First-principles data

HLiO (No. 129), -0.8% [110] uniaxial strain
functional: PBE+D3(BJ)
low-frequency dielectric constant: 7.1

Cl4Zr (No. 13), using the SnCl4 cell parameters
functional: PBE+D3(BJ)
low-frequency dielectric constant: 6.2

CaClF (No. 129), -1.5% isotropic strain within the (001) plane
functional: DFT (LDA)
low-frequency dielectric constant: 8.9

O5SbTa (No. 6), -3% isotropic strain within the (001) plane
functional: DFT-PBEsol
low-frequency dielectric constant: 16.0

w-BN
functional: PBEsol+D3(BJ)
low-frequency dielectric constant: 6.8
experimental value: BN (hexagonal, P63/mmc): static permittivity 4.1 (ceramic)

CsCl-type CsBr (Pm-3m)
functional: DFT-PBEsol
low-frequency dielectric constant: 7.9
experimental value: static permittivity 6.51 (298 K, at 1 MHz)

Cl6PbZn (No. 148)
functional: DFT-PBE
remark: doubtful
low-frequency dielectric constant: 24.2

CdBe2N2 (P-3m1), on the lattice of MgBe2N2
functional: DFT-PBEsol
low-frequency dielectric constant: 13.4

PbFCl-type ClLaO, (100) plane strained biaxially by +4.5%, remaining dimensions unchanged
functional: DFT-PBE
low-frequency dielectric constant: 29.7
experimental value: ClLaO (P4/nmm): static permittivity 10.8 (nanostructure, along c)

beta-H2Mg (No. 205)
functional: DFT (r2SCAN)
low-frequency dielectric constant: 22.1

GaScO3 (R3m)
functional: DFT-PBEsol
low-frequency dielectric constant: 36.0

Cd2MgSTe2 (No. 44), +1% isotropic strain within the (100) plane
functional: DFT-PBE
remark: doubtful
low-frequency dielectric constant: 10.9

6H-SiC (P63mc), +1% biaxial strain in the (0001) plane
functional: DFT-PBE
low-frequency dielectric constant: 10.6
experimental value: unstrained SiC (6H, P63mc): static permittivity 9.7 (298 K)

Ag2O4W (No. 227)
functional: DFT-PBEsol
low-frequency dielectric constant: 10.3

ClO3Rb (No. 11), using the KO3Cl cell parameters
functional: DFT-PBEsol
low-frequency dielectric constant: 4.3

alpha-NaAlO2 (R-3m), +1% uniaxial strain along [1-100]
functional: DFT-PBE
low-frequency dielectric constant: 9.0

zircon-type O4PY
functional: DFT-PBE
low-frequency dielectric constant: 9.5
experimental value: static permittivity 8.1 (xenotime, natural mineral)

Be2IP (No. 156)
functional: PBE+D3(BJ)
low-frequency dielectric constant: 8.9

Al2InP3 (No. 156)
functional: DFT (LDA)
low-frequency dielectric constant: 11.4

rock-salt BrNa (No. 225), pressure: 2 GPa
functional: DFT-PBE
low-frequency dielectric constant: 5.9
experimental value: BrNa (Fm-3m) at ambient pressure: static permittivity 5.99 (at 2 MHz)

GaHgInTe4 (No. 82)
functional: DFT-PBE
remark: doubtful
low-frequency dielectric constant: 15.9

SiGe (P-6m2), -0.8% biaxial strain in the (0001) plane
functional: DFT (r2SCAN)
remark: doubtful
low-frequency dielectric constant: 12.7

Cd2F6Sr (No. 164)
functional: DFT-PBEsol
low-frequency dielectric constant: 8.9

BaO2Sr (No. 166)
functional: DFT-PBE
remark: doubtful
low-frequency dielectric constant: 34.3

rhombohedral BaO3Ti
functional: DFT-PBEsol
low-frequency dielectric constant: 62.5
experimental value: static permittivity 500 (trigonal, 173 to 203 K, approximate, below 1e8 Hz)

GeN8Si5 (No. 6)
functional: DFT-PBEsol
low-frequency dielectric constant: 8.5

hexagonal Cl3La, -2.4% isotropic strain within the (0001) plane
functional: DFT-PBEsol
low-frequency dielectric constant: 9.1
experimental value: unstrained Cl3La (hexagonal, P63/m): static permittivity 8.45 (single crystal, in the basal plane, 293 K, IR reststrahlen reflection fit)

BaO3S (No. 11), using the PbSO3 cell parameters
functional: DFT-PBEsol
low-frequency dielectric constant: 7.6

O6SnSr2Ti (No. 225)
functional: DFT-PBEsol
low-frequency dielectric constant: 49.2

LiNZn (No. 215)
functional: DFT (LDA)
remark: doubtful
low-frequency dielectric constant: 15.9

anatase-type O2Sn, -1.2% isotropic strain within the (001) plane
functional: DFT (r2SCAN)
low-frequency dielectric constant: 8.8
experimental value: unstrained O2Sn (cassiterite, P42/mnm): static permittivity 14 (natural mineral grains)

zinc-blende AlAs (No. 216)
functional: DFT-PBE
low-frequency dielectric constant: 11.6
experimental value: static permittivity 10.1 (zincblende, 300 K)